Computed values

[HSE06@PBE] LiZnF3 [Cmcm]: calculated smallest valence-to-conduction band gap at the same k-point = 6.917 eV
[hybrid DFT (HSE06)] sulvanite-type copper niobium sulfide: calculated smallest valence-to-conduction band gap at the same k-point = 3.182 eV
[DFT-PBEsol] AlGaF6 [R-3], +0.75% biaxial strain in the (0001) plane: calculated smallest valence-to-conduction band gap at the same k-point = 5.638 eV
[DFT-PBE] Al2TaNbN4O2 [P1], -2% biaxial strain in the (001) plane: calculated smallest valence-to-conduction band gap at the same k-point = 2.994 eV
[revPBE] Y2Sc3AlN6 [P3m1] (remark: doubtful: the gap is so narrow that the bands may be crossed or inverted): calculated smallest valence-to-conduction band gap at the same k-point = 1.004 eV
[DFT-PBE] HfTiO4 [P21/c], +2% uniaxial strain along [100]: calculated smallest valence-to-conduction band gap at the same k-point = 2.206 eV
[HSE06@PBE] MgZnO2 [Pmc2_1], +3% shear strain between [001] and [100]: calculated smallest valence-to-conduction band gap at the same k-point = 3.828 eV; vs experimental value: MgZnO2 (alloy, P63mc): band gap = 4.5 eV (film)
[GW (G0W0 from PBE)] HfSnO4 [Cmmm], +3% uniaxial strain along [100], other dimensions held: calculated smallest valence-to-conduction band gap at the same k-point = 3.337 eV